Simulation summary

With PBE, we obtain for Pb2 Pt1 (space group No. 157) a mean atomic volume of 26.4 Å³/atom.
Calculations on Cu6 Sb1 Sn1 (space group No. 25) with PBE yield a mean atomic volume of 14.9 Å³/atom.
With PET-MAD-S 1.6 (machine-learned potential), we obtain for Bi1 Pb11 (space group No. 25) a mean atomic volume of 31.4 Å³/atom.
With GFN1-xTB (tight binding), we obtain for Ga1 In1 N2 (space group No. 160) (-1.2% biaxial strain in the (0001) plane) a mean atomic volume of 14.7 Å³/atom.
Calculations on Br1 F1 Na1 (space group No. 139) (at 1.5 GPa) with PET-MAD-S 1.6 (machine-learned potential) yield a mean atomic volume of 18.4 Å³/atom.
Calculations on ilmenite-type NaNbO3 (+2% uniaxial strain along [11-20]) with PBE yield a mean atomic volume of 13.4 Å³/atom. Experimentally, unstrained NaNbO3 (R-3) has a volume of 12.83 Å³/atom (diffraction).
With PBE, we obtain for Mg1 O3 Sn1 (space group No. 62) a mean atomic volume of 11.4 Å³/atom.
Calculations on pyrochlore Lu2Ti2O7 with PBE yield a mean atomic volume of 11.7 Å³/atom.
Calculations on O9 Sr3 Ti2 Zr1 (space group No. 123) with PET-MAD-S 1.6 (machine-learned potential) yield a mean atomic volume of 12.7 Å³/atom.
With revPBE, we obtain for Al1 O3 Ru1 (space group No. 221) (remark: not the ground state) a mean atomic volume of 10.4 Å³/atom.
Calculations on L12 ZrAl3 (space group No. 221) with PBE yield a mean atomic volume of 17.3 Å³/atom. Experimentally, ZrAl3 (I4/mmm) has a volume of 17.34 Å³/atom (diffraction).
With PBE, we obtain for Al3 Ga2 P5 (space group No. 119) (at 6 GPa) a mean atomic volume of 19.6 Å³/atom.
Calculations on Mg5 S2 Se2 Te1 (space group No. 119) with optB88-vdW yield a mean atomic volume of 26.9 Å³/atom.
Calculations on GaAlCO (space group P3m1) with PBEsol yield a mean atomic volume of 12.0 Å³/atom.
Calculations on Cd2 S1 Se1 (space group No. 166) with PBE yield a mean atomic volume of 22.3 Å³/atom.
Calculations on Ge1 Nb3 Sn1 V3 (space group No. 25) (-2.4% uniaxial strain along [010]) with PBE yield a mean atomic volume of 16.2 Å³/atom.
Calculations on cubic BaTiO3 (space group No. 221) (-2.4% uniaxial strain along [111]) with rigid-ion Morse (force field) yield a mean atomic volume of 12.6 Å³/atom. Measurements on unstrained BaTiO3 (Pm-3m) find a volume of 12.86 Å³/atom (diffraction).
Calculations on Gd1 O3 Sc1 (space group No. 156) with SevenNet-0 (machine-learned potential) yield a mean atomic volume of 13.0 Å³/atom. Experimentally, Gd1 O3 Sc1 (Pnma) has a volume of 12.47 Å³/atom (diffraction).
Calculations on F3 Pd4 S5 (space group No. 44) (at 12 GPa) with PBE yield a mean atomic volume of 15.3 Å³/atom.
Calculations on Ga5 In1 N6 (space group No. 8) with PET-OMat-S (machine-learned potential) yield a mean atomic volume of 12.4 Å³/atom.
With revPBE, we obtain for CoPdPt2Ge2Si2 (space group I4mm) (+0.5% biaxial strain in the (001) plane) a mean atomic volume of 15.1 Å³/atom.
Calculations on Au2Ga2SeTe3 (space group Pmm2) (at 4.5 GPa) with r²SCAN yield a mean atomic volume of 22.1 Å³/atom.
Calculations on ZrTiS4 (space group P21212) with PBE yield a mean atomic volume of 21.1 Å³/atom.
Calculations on Ce1 O6 Th2 (space group No. 71) (-1.6% uniaxial strain along [001]) with MACE-MPA-0 (machine-learned potential) yield a mean atomic volume of 14.3 Å³/atom.
With PBEsol, we obtain for Ge1 Ni2 Si1 (space group No. 11) a mean atomic volume of 12.7 Å³/atom.
With r²SCAN, we obtain for NaLaSn2O6 (space group I-42m) a mean atomic volume of 12.9 Å³/atom.
Calculations on orthorhombic MgSiN2 (space group Pna21) (+0.8% biaxial strain in the (001) plane) with PBE yield a mean atomic volume of 11.0 Å³/atom.
With EAM (force field), we obtain for Co1 Fe2 Ni1 (space group No. 47) (+1% biaxial strain in the (001) plane) a mean atomic volume of 11.5 Å³/atom.
With r²SCAN, we obtain for La6 Pb1 Sn1 (space group No. 123) a mean atomic volume of 32.5 Å³/atom.
With PBE, we obtain for Cd8 Se3 Te5 (space group No. 6) (-2.4% uniaxial strain along [010]) a mean atomic volume of 33.7 Å³/atom.
With PBEsol, we obtain for Al2 O6 Pb1 Sr1 (space group No. 155) a mean atomic volume of 10.7 Å³/atom.
Calculations on Hf2 O8 Ti1 Zr1 (space group No. 21) (+1.6% uniaxial strain along [001]) with PBEsol yield a mean atomic volume of 13.3 Å³/atom.